Q: What does r2SCAN give for MgAgAs-type LuNiSb (under 4 GPa) (remark: without LO-TO splitting)?
A: The top zone-centre optical mode is 203 cm-1.

Task: estimate the PBEsol result for Mo2NiB2 (Immm).
Answer: mean atomic volume 10.1 A^3/atom
In the lab, it shows a volume of 10.23 Å³/atom (diffraction).

Q: What does LDA give for tetragonal Al2 Sr1 Zn2 (I4/mmm)?
A: The density of states within about 0.2 eV of the Fermi energy is 0.371 states/eV per atom.

Task: estimate the PET-OMat-S (machine-learned potential) result for orthorhombic B4 Ta3 (Immm).
Answer: lowest zone-center optical phonon frequency (negative if imaginary) 140.6 cm-1

Q: What does PBEsol give for monoclinic B2 Ba1 Cd1 O5 (C2) (with the lattice vectors of BaMgB2O5)?
A: The calculated minimum direct band gap is 3.324 eV.

Task: estimate the r2SCAN result for half-Heusler TaIrSn.
Answer: electron band mass 0.29 m₀

Q: What does HSE06 give for orthorhombic Al2 S1 Te2 (Imm2)?
A: The electron band mass is 0.35 m₀.

Task: estimate the PBEsol+DMFT result for tetragonal Co1 Sc1 Zn1 Zr1 (P4mm) (shear strain of +4.5% between the [001] and [100] directions).
Answer: calculated band gap 0.00 eV

Task: estimate the SOGGA11 result for cubic aluminium niobate (F-43m).
Answer: average high-frequency dielectric constant 2.256, static refractive index n(0) averaged over directions 1.502 and optical birefringence (extraordinary minus ordinary) 0.000

Task: estimate the PET-OMAD-S (machine-learned potential) result for Hf5TiIn2 (C222).
Answer: formation enthalpy -0.16 eV per atom

Task: estimate the r2SCAN result for Cs2Na2HfTe4 (C222) (remark: without LO-TO splitting).
Answer: top zone-centre optical mode 219 cm-1

Task: estimate the PBEsol result for Ti6SeO5 (P-62m) (+2% biaxial strain in the (10-10) plane).
Answer: strain energy 11.29 meV per atom and mean biaxial stress (tension positive) 8.320 GPa